DFT results

Calculations on an atomically thin sheet of CdCl2 (space group #166) (2 monolayers) with r2SCAN+D3(BJ) yield a nearest-neighbor distance averaged over all atoms of 2.643 Å, a height difference Δz between the highest and lowest atoms of 8.782 Å and an average interlayer spacing of 5.884 Å. With PBEsol, we obtain for the neutral point defect V_Al (next to 8 Co) in Al5Ni2PtCo2 (space group #99) (40-atom supercell, referenced to the pure elements) a formation energy of 3.36 eV. With HSE06, we obtain for In4Sr3O9 (space group #155) a lattice parameter a of 5.788 Å, a c lattice constant of 24.27 Å, a mass per unit volume of 6.126 g/cm³, a nearest-neighbor distance averaged over all atoms of 2.212 Å and a mean Sr–neighbor distance (3 nearest neighbors) of 2.492 Å. With r2SCAN+D3(BJ)-ATM, we obtain for the HgRbF2Br(0 1 0) surface (space group #11) (film thickness 7.3 Å) a calculated bandgap energy of 3.09 eV. In the lab, PbSe0.5Te0.5 (alloy, Fm-3m) shows a band gap of 0.3 eV (300 K, optical gap). Calculations on ordered PbSe0.5Te0.5 (space group #123) with HSE06 yield a calculated maximum gap around the Fermi energy of 0.801 eV and a calculated E_LUMO − E_HOMO of 0.801 eV. Calculations on TeS (space group P212121) with r2SCAN+D3(BJ) yield a lattice parameter a of 6.640 Å, a b of 7.513 Å and a c lattice constant of 10.44 Å. With r2SCAN, we obtain for RuCaSrBaO6 (space group #216) (remark: not the ground state) a volume per atom of 14.2 Å³ per atom. Calculations on the point defect Ge_Cu in delafossite CuLaO2 (1-in-8 replacement) with HSE06 yield a calculated maximum gap around the Fermi energy of 1.081 eV, a calculated E_LUMO − E_HOMO of 1.081 eV, a total spin magnetic moment of the cell of 1 μB and a highest spin magnetic moment among all atomic sites of 0.085 μB. With HSE06, we obtain for the PdRu3Zr2Si3(1 1 0) surface (space group #38) (film thickness 3.5 Å) (remark: doubtful: it includes the strain energy of another functional's geometry) a surface formation energy of 2.35 J m-2. With r2SCAN+D3(BJ)+SOC, we obtain for the Sn2Al3RhSc3(10-10) surface (space group #189) (film thickness 12.0 Å) a workfunction of 3.72 eV. Calculations on Al2NiIr2Zr3Mg (space group #38) with HSE06 yield a calculated bandgap energy of 0.00 eV. Calculations on the PdIrRu(11-20) surface (space group #156) (film thickness 6.8 Å) with HSE06 yield a calculated bandgap energy of 0.00 eV. Calculations on the neutral point defect V_La in AuNi3La2As4 (space group #115) (30-atom supercell, referenced to the pure elements) with HSE06 (remark: doubtful: it includes the strain energy of another functional's geometry) yield a formation energy of 4.89 eV. With sX-LDA, we obtain for the (11-20) surface of SrGa2Si2 (space group P-3m1) (6.3 Å film) a calculated bandgap energy of 0.00 eV. With r2SCAN+rVV10, we obtain for the (10-10) surface of YNi4GaAl2 (space group R-3m) (3.5 Å film) a workfunction of 3.65 eV. With LAK, we obtain for SrBaSbCl (space group #160) a directionally averaged hole effective mass (harmonic mean) of 0.687 mₑ.